Computed values

formula, space group, case, expt., theory, remark, V/N [A^3/atom]
Ti10CdIn, "C2/m, #12", "ε_[100] = -3%, uniaxial", -, DFT-PBEsol, -, 17.1
CsBrF2, Pnnm, at 2 GPa, -, DFT (r2SCAN), -, 23.8
Hf6NiSb2, "P-62m, #189", -, -, PET-OMat-S (machine-learned potential), -, 20.8
ZnSiPAs, "Cc, #9", -, -, DFT (r2SCAN), -, 20.1
In2GaBP3Sb, "Amm2, #38", -, -, TM, doubtful: the cell isn't fully relaxed, 21.9
huanzalaite (MgWO4), -, -, volume = 11.00 Å³/atom (diffraction), DFT (LDA), -, 10.6
ordered Mg0.8Zn0.2O, "R-3m, #166", -, -, PET-MAD-S 1.6 (machine-learned potential), -, 9.4
MnGa2S2Se2, "P1, #1", -, -, SevenNet-l3i5 (machine-learned potential), -, 24.1
ordered Ta1.5Nb0.5Re, "P4/mmm, #123", -, -, DFT (r2SCAN), -, 16.7
Co4Al3Ge, "Pmmm, #47", -, -, DFT (r2SCAN), -, 11.4
HfTiZn2, Fm-3m, -, -, WC, -, 16.1
V4GaGe, "P4/mmm, #123", -, -, mBEEF, -, 13.5